K5Cl4I [R-3m], at 2 GPa; GGA-PBEsol; min. optical phonon freq. at Γ (imag. as negative) 46.27 cm⁻¹; average electronic part of the relative permittivity 2.658; zero-frequency electronic refractive index (directional average) 1.630; birefringence (n$_{e}$ − n$_{o}$) -0.017
Ga$_{4}$PAs$_{3}$ [#38], under uniaxial strain of +1.2% in the [100] direction; GGA-PBE; largest P–ligand distance in the first coordination shell 2.443 Å; average transverse strain -0.258 %
CdHgSSe [Pmm2], +3.6% biaxial strain in the (001) plane; MS2; strain energy E$_{s}$ 7.953 meV atom⁻¹; mean in-plane stress (negative in compression) 1.298 GPa
ZrSrO$_{2}$S [#123]; GGA-PBEsol (remark: without LO-TO splitting); highest Γ-point phonon frequency 454 cm⁻¹
CdTl$_{2}$GeTe$_{4}$ [#121], under uniaxial strain of +1% in the [001] direction; PET-MAD-S 1.6 (machine-learned potential) (remark: without LO-TO splitting); highest Γ-point phonon frequency 217 cm⁻¹
In4GaAlN6 (indium gallium aluminum nitride) [P3m1], +2% axial strain in the [11-20] direction; GGA-PBE; hole effective mass m$_{h}$* harmonically averaged over directions 0.163 m0
ZrHfN$_{2}$ [#187]; PBEsol+SOC; computed bandgap energy 0.0 eV
Al$_{4}$NbMo [#3], P = 7.5 GPa; GGA-PBE; V/N 15 Å³ per atom
ScIn$_{2}$P$_{2}$Bi [#187]; LDA; V/N 28 Å³ per atom
Si$_{3}$Ge$_{5}$ [#215]; PET-OMat-S (machine-learned potential); E$_{form}$ 0.0 eV/atom
Bi$_{2}$ZrHfBr$_{2}$, sheet; rVV10; computed bandgap energy 0.0 eV
Cd4HgSe5 [I-4m2], +2% biaxial strain in the (100) plane; LDA; V/N 28 Å³ per atom
AlIn2Ga3N6 [Cm]; GGA-PBE; V/N 13 Å³ per atom
Ga$_{4}$PSb$_{3}$ [#25]; GGA-PBEsol; V/N 26 Å³ per atom
Ni$_{3}$PtGe$_{2}$Si$_{2}$ [#99], -3% (001) biaxial strain, out-of-plane dimension fixed; rVV10; average DOS within approximately ±0.2 eV of the Fermi level 0.315 states/eV per atom
VTaNb$_{4}$C$_{2}$N$_{4}$ [#8], under uniaxial strain of -1% in the [100] direction; r2SCAN+rVV10; computed bandgap energy 0.0 eV
TaNiAgZn [P4mm], at 8 GPa; PET-OMat-S (machine-learned potential); V/N 14 Å³ per atom
Sc3In2N5 [I4/mmm]; BLYP (remark: doubtful: it includes the strain energy of another functional's geometry); E$_{form}$ -1.1 eV/atom
GdMn6Ge6 [P6/mmm]; PBE+U; highest spin magnetic moment among all atomic sites 7.020 Bohr magnetons
In2GaAlS6 [Cm]; LDA; E$_{form}$ -0.8 eV/atom
GaScCu$_{2}$O$_{4}$ [#164]; AM05; V/N 12 Å³ per atom
Mg3GeO4 [Cm], -1.5% biaxial strain in the (010) plane; rev-vdW-DF2; V/N 11 Å³ per atom
ZnPdMn$_{2}$ [#123]; GGA-PBE; cell parameter a 3.164 Å; c-axis lattice parameter 5.825 Å; ρ 8.021 g/cc; average nearest-neighbour interatomic distance 2.663 Å; distance from manganese to the closest atom in its first coordination shell 2.657 Å; largest Mn–ligand distance in the first coordination shell 3.164 Å
SbB5N6 [Amm2]; GFN1-xTB (tight binding); average DOS within approximately ±0.4 eV of the Fermi level 0.307 states/eV per atom
TaNiGeSi [Pm]; PET-OMat-S (machine-learned potential); V/N 15 Å³ per atom
GaIn$_{3}$P$_{4}$ [#215]; GGA-PBE; hole effective mass m$_{h}$* harmonically averaged over directions 0.127 m0
pyrophanite (manganese titanate) [#148]; HSEsol (remark: not the ground state); highest spin magnetic moment among all atomic sites 4.524 Bohr magnetons [expt.: ordered moment 4.529 μB (for Mn, 5 K, neutron powder diffraction)]
Co$_{4}$V$_{2}$TiZrSi$_{4}$ [#6], (001)-plane biaxial strain: -1%; PET-OMat-S (machine-learned potential); V/N 13 Å³ per atom
ScInZn$_{3}$O$_{6}$ [#160], at the lattice parameters of Zn$_{3}$InAlO$_{6}$; r2SCAN+D3(BJ); effective mass of electrons 0.28 m0
trigonal Te [P3121], +1.5% biaxial strain in the (10-10) plane; GGA-PBEsol; min. optical phonon freq. at Γ (imag. as negative) 76.25 cm⁻¹
ScLaBr$_{4}$Cl$_{2}$ [#6], under uniaxial strain of +0.75% in the [001] direction; HSEsol; computed E$_{g}$ (direct) 3.595 eV
Cs2NaAlCl6 [Fm-3m]; PET-OMat-S+D3(BJ) (machine-learned potential); bulk modulus B$_{0}$ 24 GPa